{"formula": "In2MgBaGe", "sg": "Imm2, orthorhombic", "xc": "DFT-PBEsol", "formation energy [eV per atom]": -0.41}
{"formula": "CoAuIn", "sg": "Imma", "xc": "PBEsol+DMFT", "calculated band gap [eV]": 0.00}
{"formula": "ScCdAsS", "sg": "R3m, rhombohedral", "xc": "DFT-HSE06", "remark": "without LO-TO splitting", "highest zone-center phonon [cm⁻¹]": 339}
{"formula": "AlKGeO4", "sg": "I-4, tetragonal", "xc": "DFT-HSE06", "formation energy [eV per atom]": -2.38}
{"formula": "CaSrS2", "sg": "R-3m, rhombohedral", "xc": "DFT-r2SCAN", "lattice constant a [Å]": 4.150, "lattice constant c [Å]": 20.35, "density [g/cm³]": 3.148, "mean distance to the nearest neighbour [Å]": 2.910}
{"formula": "GeS2", "sg": "Ibam, orthorhombic", "case": "fixed SiS2 cell", "xc": "rVV10", "remark": "without LO-TO splitting", "highest zone-center phonon [cm⁻¹]": 438}
{"formula": "IrNbHf2O8", "sg": "Cmm2, orthorhombic", "xc": "PET-MAD-S 1.6 (machine-learned potential)", "bulk modulus [GPa]": 222}
{"formula": "PbAgSeF", "sg": "P4/nmm, tetragonal", "case": "-1.5% biaxial strain in (001), no Poisson relaxation", "xc": "N12", "static dielectric constant": 53.9}
{"formula": "ZnBeTe2", "sg": "P-4m2, tetragonal", "xc": "r2SCAN+D3(BJ)-ATM", "mean electronic relative permittivity": 7.358, "long-wavelength refractive index (mean over directions)": 2.712, "birefringence (extraordinary less ordinary index)": 0.016}
{"formula": "chalcopyrite MgSiP2", "xc": "r2SCANh", "calculated band gap [eV]": 2.09, "experiment": "band gap = 2.34 eV (chalcopyrite, UV-vis-NIR transmittance)"}
{"formula": "SnPt2S2Te4", "sg": "C2/m", "xc": "DFT (LDA)", "remark": "doubtful: it includes the strain energy of another functional's geometry", "formation energy [eV per atom]": -0.40}
{"formula": "BaCF", "sg": "C2/m, monoclinic", "case": "biaxial ε∥ = +2.4%, (001) plane", "xc": "DFT-HSE06", "calculated smallest direct gap [eV]": 4.682}
{"formula": "In3Ca", "sg": "Pm-3m, cubic", "xc": "DFT (LDA)", "bulk modulus [GPa]": 46}
{"formula": "InGa3As3Sb", "sg": "P3m1", "xc": "DFT (LDA)", "lowest optical phonon at the zone centre (negative if imaginary) [cm⁻¹]": 38.37}
{"formula": "GaZnLa", "sg": "P4/nmm, tetragonal", "xc": "DFT-r2SCAN", "resistivity times mean free path, ρλ (along c) [10⁻¹⁶ Ω m²]": 54.68}
{"formula": "AuMoZr2", "sg": "Fm-3m, cubic", "case": "biaxial ε∥ = +1%, (001) plane", "xc": "DFT-HSE06", "density of states within about 0.2 eV of the Fermi level [states/eV per atom]": 0.732, "mean Fermi velocity [10⁵ m/s]": 4.076, "energy relative to the unstrained cell [meV/atom]": 2.236, "mean in-plane stress, positive in tension [GPa]": 1.973}
{"formula": "Cu4CdCaO6", "sg": "Pmm2, orthorhombic", "xc": "SevenNet-l3i5 (machine-learned potential)", "remark": "without LO-TO splitting", "highest zone-center phonon [cm⁻¹]": 564}
{"formula": "Zn7CdTe8", "sg": "P3m1, trigonal", "xc": "PET-MAD-S 1.6+D3(BJ) (machine-learned potential)", "bulk modulus [GPa]": 48}
{"formula": "In2PTe", "sg": "P4/mmm, tetragonal", "xc": "SCAN", "volume [Å³ per atom]": 25.2}
{"formula": "Sn2BaS3", "sg": "I4/mmm, tetragonal", "xc": "MS2", "volume [Å³ per atom]": 27.7, "experiment": "Sn2BaS3 (P21/m): volume = 26.70 Å³/atom (diffraction)"}
{"formula": "L10 AuCu", "sg": "P4/mmm", "case": "-1% uniaxial strain along [110]", "xc": "EAM (force field)", "volume [Å³ per atom]": 14.4, "experiment": "unstrained AuCu (P4/mmm): volume = 14.39 Å³/atom (diffraction)"}
{"formula": "GaAgMg2Te4", "sg": "I-42m, tetragonal", "case": "uniaxially strained by +4.5% along [001]", "xc": "PET-OMAD-S (machine-learned potential)", "lowest optical phonon at the zone centre (negative if imaginary) [cm⁻¹]": 44.66}
{"formula": "Ga5P2Sb3", "sg": "I-4m2", "xc": "DFT-PBEsol", "remark": "doubtful: the gap is so narrow that the bands may be crossed or inverted", "calculated band gap [eV]": 0.06, "experiment": "GaP0.40Sb0.60 (alloy, zinc blende, F-43m): band gap = 1.04 eV (film, 300 K, spectroscopic ellipsometry)"}
{"formula": "AlIn5P6", "sg": "P-4m2, tetragonal", "xc": "DFT (LDA)", "electron effective mass [electron masses]": 0.07}